HISS predicts that Au3SnBiSb (Cmcm) has a V/N of 24 A^3/atom.
TM gives the (010) surface of GaAl3P2Sb2 (Cm) (10.3 Å thick) (remark: doubtful: it includes the strain energy of another functional's geometry) a γ_surf of 0.7 J/m2.
PBEsol+DMFT gives D019 Fe3Sn a largest local d moment surviving at long times in the paramagnet of 1.887 Bohr magnetons and a largest equal-time local magnetic moment of any d shell of 2.381 Bohr magnetons.
DD-RSH-CAM predicts that wolframite-type MgWO4 (P2/c) has a theoretical max. energy gap near E_F of 6.220 eV and a theoretical HOMO-LUMO gap of 6.220 eV. In the lab, it shows an optical gap of 4.17 eV (at an unstated temperature, by ultraviolet–visible spectroscopy, on a sample made by solid-state reaction).
rev-vdW-DF2 predicts that Pd2Ge3 (Pnma) (remark: doubtful: it includes the strain energy of another functional's geometry) has a ΔH_f of -0.3 eV/atom.
PBEsol predicts that Ir_{Mg} in MgLa2GeO6 (R-3) (substitution level 1/4) has a theoretical max. energy gap near E_F of 1.887 eV and a theoretical HOMO-LUMO gap of 0.000 eV.
WC gives Fe3Co3Ni4 (P3m1) a DOS near E_F (about ±0.4 eV) of 1.152 states/eV per atom, a spin polarization near E_F of -35.50 % and a maximum local spin moment of 2.331 Bohr magnetons.
LDA gives ZnTe (R-3m) a m_h* (harmonic average over directions) of 0.235 m₀. Experimentally, ZnTe (phase not stated) has a hole mass of 0.6 m_e (weighted average).
r2SCAN+SOC gives the (101) surface of CuHfP2 (P4/nmm) (9.9 Å thick) a DOS near E_F (about ±0.2 eV) of 0.402 states/eV per atom.
LDA predicts that Si substituting for C in MgHf2C (R3m) (1 in 7) (remark: doubtful: it includes the strain energy of another functional's geometry) has a substitution energy E_sub of 2.5 eV.
HSE06 predicts that neutral V_{Al} (8-fold site) in HfTiCo2Cu2Al2 (P-4m2) (calculated in a cell of 32 atoms) has a DOS near E_F (about ±0.4 eV) of 0.556 states/eV per atom.
HSE06 predicts that the (100) surface of WMo2O6 (P42/mnm) (4.9 Å thick) (remark: doubtful: it includes the strain energy of another functional's geometry) has a γ_surf of 1.5 J/m2.